At the LDA level, the (010) surface of Li2ScBiS4 (space group C2/m) (9.4 Å film) shows a VBM depth below vacuum of 5.1 eV.
According to LDA, a free-standing 2D crystal of WSeTe (space group P63mc, hexagonal) (1-layer-thick film) (remark: doubtful) has a VBM depth below vacuum of 4.7 eV.
At the PBE level, the Li2NbBiO6(11-20) surface (space group R-3, rhombohedral) (7.8 Å thick film) shows a VBM depth below vacuum of 6.9 eV.
According to LDA, the (010) surface of CsGaSe3 (space group P21/c) (19.2 Å film) has a VBM depth below vacuum of 4.5 eV.
According to r2SCAN+rVV10, a sheet of ZrSSe (space group P-3m1) (3 layers) (remark: doubtful) has a VBM depth below vacuum of 6.3 eV.
At the PW91 level, the AlCu2InO4(11-20) surface (space group P-3m1, trigonal) (7.8 Å thick film) shows a VBM depth below vacuum of 4.6 eV.
At the LDA level, the ordered Ga0.5Al0.5N(11-20) surface (space group P3m1, trigonal) (4.8 Å thick film) shows a VBM depth below vacuum of 5.8 eV.
According to HSE06@PBE, the (0001) surface of α-quartz GeO2 (space group P3121) (13.4 Å film) has a VBM depth below vacuum of 9.8 eV.
At the PBEsol level, a thin film exposing the (110) face of HgS (thickness ~12 Å, Se replacing the outermost S atoms) shows a VBM depth below vacuum of 5.3 eV.
At the LDA level, a free-standing 2D crystal of Sb2SSeTe (space group R3m, rhombohedral) (2 monolayers) (remark: doubtful) shows a VBM depth below vacuum of 4.6 eV.
At the PBE level, a free-standing 2D crystal of BiSb3Se3Te3 (remark: doubtful) shows a VBM depth below vacuum of 5.5 eV.
According to LDA, the chalcopyrite CuGaSe2(110) surface (4.0 Å thick film) has a VBM depth below vacuum of 5.6 eV.
According to AM05, the (100) surface of Ga3AsSb2 (space group I-4m2) (4.2 Å film) has a VBM depth below vacuum of 4.7 eV.
At the PBE+U level, a Br substitutional on Cl (Br_Cl) (next to 1 Mg and 2 Zn) in a sheet of Mg2ZnCl6 (sublattice concentration 1/18) shows a VBM depth below vacuum of 7.9 eV.
At the PBE level, the SnGeSb2Te5(010) surface (space group Cm, monoclinic) (12.4 Å thick film) shows a VBM depth below vacuum of 4.5 eV.
At the PBE level, the B3 ZnO(110) surface (11.5 Å thick film) shows a VBM depth below vacuum of 6.0 eV. When ZnO (P63mc) is measured, the ionisation energy is 7.47 eV (valence band maximum relative to vacuum).
According to r²SCAN, a sheet of Tl2O has a VBM depth below vacuum of 5.0 eV.
According to PBEsol, the Li3PS4(100) surface (space group I-42m, tetragonal) (5.5 Å thick film) has a VBM depth below vacuum of 5.7 eV.
At the r²SCAN level, the CaCl2(311) surface (space group Fm-3m, cubic) (10.0 Å thick film) shows a VBM depth below vacuum of 8.3 eV.
According to LDA, a free-standing 2D crystal of SnSSe (space group P3m1, trigonal) (1-layer-thick film) (remark: doubtful) has a VBM depth below vacuum of 6.4 eV.
At the HSE03 level, a sheet of TaNbWSe4S2 (remark: doubtful) shows a VBM depth below vacuum of 5.9 eV.
At the r2SCAN+rVV10 level, a thin film exposing the (0001) face of Si3N4 (thickness ~7 Å, Sb replacing the outermost N atoms) shows a VBM depth below vacuum of 5.4 eV.
According to PBE, the GeSc2SeTe3(100) surface (space group Imm2, orthorhombic) (8.6 Å thick film) has a VBM depth below vacuum of 4.5 eV.
According to LDA, the (11-20) surface of Mg3ZnO4 (space group P3m1) (4.8 Å film) has a VBM depth below vacuum of 5.6 eV.
According to r²SCAN, the zincblende Si0.5Ge0.5(110) surface (9.8 Å film with H-terminated surfaces) has a VBM depth below vacuum of 4.6 eV.
At the PBE0@PBE level, the AgAlSSe(010) surface (space group Cc, monoclinic) (12.5 Å thick film) shows a VBM depth below vacuum of 6.9 eV.
At the AM05 level, the Cd2ZnS2Se(11-20) surface (space group P3m1, trigonal) (4.1 Å thick film) shows a VBM depth below vacuum of 5.8 eV.
According to rVV10, a free-standing 2D crystal of InSbSe3 (space group R3m, rhombohedral) (1-layer-thick film) (remark: doubtful) has a VBM depth below vacuum of 6.0 eV.
According to SCAN, a sheet of SbI3 has a VBM depth below vacuum of 6.3 eV.
At the HSE06@PBE level, the CdPbSSe(11-20) surface (space group R3m, rhombohedral) (4.1 Å thick film) shows a VBM depth below vacuum of 5.6 eV.
According to r²SCAN, a sheet of GeBiInSe4 has a VBM depth below vacuum of 5.9 eV.
According to rev-vdW-DF2, a free-standing 2D crystal of α-GeS (2 monolayers) has a VBM depth below vacuum of 5.1 eV. In the lab, GeS (orthorhombic (GeS-type, Pnma)) shows an ionisation energy of 5.7 eV (photoemission).